r2SCAN+rVV10 gives rhombohedral RbOH (rubidium hydroxide) (R3m) a ΔHf of -1.4 eV per atom. As measured, RbOH (P21/m) has a formation enthalpy of -98.9 kcal/mol (298 K). HSE06 gives tetragonal ZrTiO4 (zirconium titanate) (I4_1/a) a calculated direct band gap of 5.02 eV. Experimentally, ZrTiO4 (alloy, Pbcn) has a band gap of 3.65 eV (diffuse reflectance at room temperature). DD-RSH-CAM with spin-orbit coupling predicts that beta-digallium triselenide (Cc) has a calculated bandgap difference (lowest direct − fundamental, DD-RSH-CAM) of 0.00 eV. r²SCAN predicts that orthorhombic O4SbSc (Cmmm) has an average volume per atom of 12 A^3/atom. r²SCAN predicts that rhombohedral Cu3Se3Y (R-3) has a calculated bandgap of 1.4 eV. Experimentally, Cu3Se3Y (trigonal, P-3) has a band gap of 0.88 eV (thermal gap from conductivity). G₀W₀@r2SCAN predicts that cubic Cs2GeF6 (cesium hexafluorogermanate) (Fm-3m) (start: r²SCAN) has a minimum direct G0W0 band gap (r2SCAN starting point) of 11.32 eV and a G₀W₀/r²SCAN gap difference Eg(direct) − Eg(fundamental) of 0.00 eV. r2SCAN+rVV10 predicts that tetragonal KNa2PS4 (I-42m) has a density of 2.08 g/cm^3, an E_hull (compound itself excluded from the hull) of 14 meV atom⁻¹ and a cohesive energy Ec of 3.47 eV per atom. HSE06 gives hexagonal As2MoNi (P6_3/mmc) a calculated bandgap of 0.0 eV. PBE gives tetragonal Hf2Pd (I4/mcm) a ΔHf of -0.4 eV per atom. r2SCAN+U gives orthorhombic Hf2MgO6Sr (Cmcm) a density of 7.48 g/cm^3. r²SCAN gives rhombohedral FeO2Tl (R32) an average volume per atom of 16 A^3/atom. r²SCAN predicts that monoclinic Fe7N2Ni (C2/m) has an average volume per atom of 11 A^3/atom. r²SCAN gives wolframite-type nickel molybdate (P2/c) a max. atomic moment of 1.60 Bohr magnetons, a saturation magnetization of 0.00 T and an E(lowest non-FM order) − E(FM) of -22 meV per magnetic atom. In the lab, NiMoO4 (C2/m) shows an ordered moment of 1.62 μB (for Ni, 1.5 K, neutron powder diffraction). PBE gives orthorhombic PbAl2O4 (lead aluminate) (Ama2) a density of 5.27 g/cm^3, an E_hull (compound itself excluded from the hull) of 7 meV atom⁻¹ and a cohesive energy Ec of 5.65 eV per atom. Measurements on PbAl2O4 (P21) find a density of 5640 kg/m³. r2SCAN+rVV10 gives Ba2AsBr (R-3m) a density of 4.69 g/cm^3, an E_hull (compound itself excluded from the hull) of -45 meV atom⁻¹ and a cohesive energy Ec of 4.14 eV per atom. HSE06 predicts that hexagonal AlFeH6Li (P6_322) has a calculated direct band gap of 4.13 eV. r²SCAN gives orthorhombic PtRhSr (Imma) a density of 11.03 g/cm^3, an E_hull (compound itself excluded from the hull) of -52 meV atom⁻¹, a cohesive energy Ec of 4.97 eV per atom and a density of states at the Fermi level of 0.50 per eV per atom. r2SCAN+rVV10 predicts that tetragonal Na2OP2V2 (I4/mmm) has a ΔHf of -1.2 eV per atom. the RPA on the volume (on PBEsol's orbitals) gives tetragonal Cs2PdBr4 (cesium tetrabromopalladate(II)) (P4/mmm) an equilibrium volume V0 within the random phase approximation (RPA) of 40.86 A^3/atom. r²SCAN predicts that LaBiIrO6 (P-1) has an average volume per atom of 13 A^3/atom. r2SCAN+U gives NiCrF6 (P-31c) a density of 4.14 g/cm^3. HSE06 predicts that tetragonal Li4O5Se (I4) has a calculated direct band gap of 4.80 eV. r²SCAN predicts that Ag3CrO4Cl (P4/nmm) has a density of 5.54 g/cm^3, an E_hull (compound itself excluded from the hull) of 3 meV atom⁻¹ and a cohesive energy Ec of 3.80 eV per atom. r²SCAN gives tetragonal CuP2Sm (I4/mmm) a density of 6.51 g/cm^3, an E_hull (compound itself excluded from the hull) of 37 meV atom⁻¹ and a density of states at the Fermi level of 0.19 per eV per atom. r²SCAN gives orthorhombic B2CrMn (Amm2) a total magnetic moment per atom of 0.0 Bohr magnetons per atom. r²SCAN gives tetragonal La2MoO6 (I-42m) a total magnetic moment per atom of 0.0 Bohr magnetons per atom. r²SCAN gives rhombohedral Ca3CoNi8 (R-3m) a total magnetic moment per atom of 0.4 Bohr magnetons per atom. r2SCAN+rVV10 predicts that hexagonal BBa3O3P (P6_3/mmc) has a total magnetic moment per atom of 0.0 Bohr magnetons per atom. r²SCAN predicts that monoclinic B2BaS4 (Cc) has a density of 3.15 g/cm^3, an E_hull (compound itself excluded from the hull) of -47 meV atom⁻¹ and a cohesive energy Ec of 4.90 eV per atom. r2SCAN+U+rVV10 predicts that monoclinic Br2Cl7Fe2K3 (C2) has a max. atomic moment of 3.94 Bohr magnetons, a saturation magnetization of 0.00 T and an E(lowest non-FM order) − E(FM) of -66 meV per magnetic atom. HSE06 predicts that double perovskite strontium nickel tungstate (I4/m) has a calculated direct band gap of 4.29 eV. Experiment gives it a band gap of 3.3 eV (powder, UV-vis diffuse reflectance). r²SCAN predicts that monoclinic SiTe2Tl (C2/m) (no spin) has an average volume per atom of 36 A^3/atom.